DFT results

Measurements on MgI2 (P-3m1) find a volume of 34.18 Å³/atom (150 K, diffraction). When MgI2 (Fd-3m) is calculated with r2SCAN+rVV10, the volume per atom is 34 Å^3/atom.
When MoNi4Rh4 (I4/mmm) is calculated with PBE, the volume per atom is 13 Å^3/atom.
We ran PBE on UNSe (P4/nmm) and found that its volume per atom is 17 Å^3/atom.
We ran PBE on W2P (P4/nmm) (non-spin-polarized) and found that its volume per atom is 15 Å^3/atom.
We ran r2SCAN on TcO(SO4) (C2/c) and found that its volume per atom is 12 Å^3/atom.
We ran HSEsol on BaAgSe2 (C2/m) and found that its volume per atom is 28 Å^3/atom.
As measured, CuPtAsS2 (Cmc21) has a volume of 17.45 Å³/atom (diffraction). When CuPtAsS2 (Cmc2_1) is calculated with PBE, the volume per atom is 18 Å^3/atom.
We ran r2SCAN on MgTiSn (P4/nmm) (non-spin-polarized) and found that its volume per atom is 22 Å^3/atom.
When K2Cr3F9 (Cmmm) is calculated with r2SCAN+U, the volume per atom is 14 Å^3/atom.
Experiment gives La2MoO6 (I-42m) a volume of 14.85 Å³/atom (diffraction). When La2MoO6 (Ccce) is calculated with r2SCAN, the volume per atom is 15 Å^3/atom.
In experiments on UMn2 (Fd-3m), the volume is 15.28 Å³/atom (diffraction). We ran r2SCAN on UMn2 (C2/m) and found that its volume per atom is 17 Å^3/atom.
When Y2NbBe4S (P-6m2) is calculated with r2SCAN, the volume per atom is 16 Å^3/atom.
When RbNaSe3 (Cmc2_1) (non-spin-polarized) is calculated with r2SCAN+rVV10, the volume per atom is 29 Å^3/atom.
We ran r2SCAN on K3(B12H12)Cl (R-3m) and found that its volume per atom is 11 Å^3/atom.
We ran r2SCAN on Rb2Nb3Tc3Te6 (Pm) and found that its volume per atom is 29 Å^3/atom.
We ran r2SCAN+rVV10 on CuFeCl4 (Cmcm) and found that its volume per atom is 21 Å^3/atom.
When PdPt2Cu (P4/mmm) is calculated with r2SCAN, the volume per atom is 14 Å^3/atom.
When TlCdBr3 (Pnma) is measured, the volume is 29.86 Å³/atom (diffraction). When TlCdBr3 (Pnma) is calculated with HSEsol, the volume per atom is 29 Å^3/atom.
We ran r2SCAN+rVV10 on Cs3YV2O8 (P-3m1) and found that its volume per atom is 19 Å^3/atom.
When Hg2Fe3O2F7 (C2/m) is calculated with PBE+U, the volume per atom is 15 Å^3/atom.
When Gd2Mg7Ru (P4/mmm) is calculated with r2SCAN, the volume per atom is 23 Å^3/atom.
We ran HSE06 on NaBiW2O8 (I-4) and found that its volume per atom is 13 Å^3/atom.
When TcCl3 (C2/m) is measured, the volume is 21.35 Å³/atom (100 K, diffraction). We ran r2SCAN+rVV10 on technetium(III) chloride (C2/m) and found that its volume per atom is 21 Å^3/atom.
When Li5SmZn2 (P4/mmm) is calculated with r2SCAN, the volume per atom is 20 Å^3/atom.